Computed values

When a sheet of SnSe is calculated with DFT-PBE (remark: doubtful: the cell's symmetry or starting geometry may have kept it from a lower structure), the E_vac − E_CBM is 3.61 eV.
We ran DFT (LDA) on Ga4AlIn3P8 [R3m] and found that its V/N is 21.5 Å³ per atom.
We ran DFT-r2SCAN on KYSn2O6 [Amm2, No. 38] and found that its longest Y bond length in the first coordination shell is 2.422 Å.
When HMnO2 [Pnma, No. 62] (from an orthorhombic Pmc2_1 starting model) is calculated with MACE-MPA-0 (machine-learned potential) (remark: not the ground state), the V/N is 9.2 Å³ per atom. Experiment gives it a volume of 8.72 Å³/atom (diffraction).
When Ni2As2S3Se3 [R3, No. 146] is calculated with optB88-vdW (remark: doubtful: the cell's symmetry or starting geometry may have kept it from a lower structure), the V/N is 20.5 Å³ per atom.
We ran DFT-PBEsol on Rh2O3 [R-3c, No. 167] and found that its effective mass of electrons is 2.66 m_e.
We ran r2SCAN+D4 on GaP [R-3m, No. 166] (biaxially strained by +2% in the (11-20) plane, cell otherwise fixed) (remark: without LO-TO splitting) and found that its maximum zone-center phonon frequency (no LO-TO splitting) is 447 cm⁻¹. In the lab, unstrained GaP (F-43m) shows a highest zone-centre phonon of 364.2 cm⁻¹ (far-infrared ellipsometry).
We ran MACE-MPA-0 (machine-learned potential) on Sc2GaAlO6 [R3] and found that its V/N is 10.7 Å³ per atom.
We ran BLYP on B2 MgPd and found that its calculated energy gap is 0.00 eV.
We ran DFT-PBEsol on galena (PbS) [Fm-3m, No. 225] and found that its unit-cell edge length a is 5.895 Å, its mass per unit volume is 7.759 g/cm³ and its average nearest-neighbour interatomic distance is 2.947 Å. Experimentally, it has a = 5.936 Å (cubic, 299 K) and a density of 7.597 g/cm³ (galena, 298 K).
When Pb2HfTiO6 [P4/mmm, No. 123] (same cell size and shape as Pb2HfZrO6) is calculated with DFT (LDA), the calculated energy gap is 1.48 eV.
When an isolated sheet of MoTe2 (biaxial strain ε∥ = +6%) is calculated with PET-MAD-S 1.6 (machine-learned potential), the strain-induced change in total energy is 70.90 meV/atom and the mean in-plane 2D stress (positive = tensile) is 4.297 N/m.
We ran DFT-PBE on open-framework Si (Si24) (biaxially strained by -2.25% in the (001) plane, cell otherwise fixed) (remark: without LO-TO splitting) and found that its maximum zone-center phonon frequency (no LO-TO splitting) is 557 cm⁻¹. As measured, unstrained Si (diamond cubic, Fd-3m) has a highest zone-centre phonon of 520 cm⁻¹ (single crystal, micro-Raman).
We ran PET-OMat-S (machine-learned potential) on MgCoO2 [P3m1, No. 156] (remark: not the ground state) and found that its bulk modulus B is 121 GPa.
When Sc2TaNbO8 [P2, No. 3] (-2.25% uniaxial strain parallel to [001]) is calculated with r2SCANh, the calculated smallest valence-to-conduction band gap at the same k-point is 5.138 eV.
We ran DFT-PBEsol on Sr2CaZr3O9 [P4/mmm, No. 123] (at p = 4.5 GPa) and found that its calculated smallest valence-to-conduction band gap at the same k-point is 3.571 eV.